HSE03 gives a (100) slab of KC in Immm (d$_{slab}$ = 7.0 Å) a computed smallest direct gap of 3.757 eV.

PBE+D4 predicts that a (10$\bar{1}$0) slab of wurtzite boron monophosphide (d$_{slab}$ = 13.8 Å) (remark: doubtful: it includes the strain energy of another functional's geometry) has a surface energy of 1.93 J/m2.

vdW-DF-cx gives high-temperature barium metagermanate (remark: doubtful: it includes the strain energy of another functional's geometry) a formation energy of -2.45 eV/atom.

LDA predicts that an atomically thin sheet of β-H$_2$NiO$_2$ (2-layer) has a computed band gap of 0.98 eV. As measured, bulk H2NiO2 (P-3m1) has a band gap of 3.5 eV (powder, UV-Vis diffuse reflectance edge).

HSE06 gives a (11$\bar{2}$0) slab of arsenic (As) (t ≈ 10 Å, outermost As atoms replaced with Sb) a computed smallest direct gap of 0.425 eV.

PBEsol predicts that M-yttrium orthotantalate has a volume of 12.1 Å³/atom. In the lab, YTaO4 (P2/c) shows a volume of 12.25 Å³/atom (diffraction).

r²SCAN predicts that a (11$\bar{2}$0) slab of HfNbC$_2$ in P$\bar{6}$m2 (d$_{slab}$ = 4.8 Å) has a mean distance to the nearest neighbour of 2.113 Å, a distance between the film's outermost nuclei of 3.141 Å and a shortest distance between two atoms of 2.046 Å.

HSE06@PBE gives a (0001) slab of beta-trigermanium tetranitride in P6$_3$/m (d$_{slab}$ = 4.6 Å) a computed smallest direct gap of 1.597 eV.

PET-OMAD-S+D3(BJ) (machine-learned potential) predicts that ordered Al$_{0.75}$Ga$_{0.25}$As in P$\bar{4}$3m has a volume of 22.2 Å³/atom.

PBEsol gives the (110) surface of SnSi3 in C2/m (11.6 Å film, hydrogen-capped) an ionization energy of 4.78 eV.

MACE-MPA-0 (machine-learned potential) predicts that the neutral O vacancy in scheelite zirconium orthogermanate (24-atom supercell, elemental reference states) has a formation energy of 4.05 eV.

PET-OMat-S (machine-learned potential) gives a (100) slab of Au$_3$In in Pmmn (d$_{slab}$ = 7.1 Å) a surface energy of 0.54 J/m2.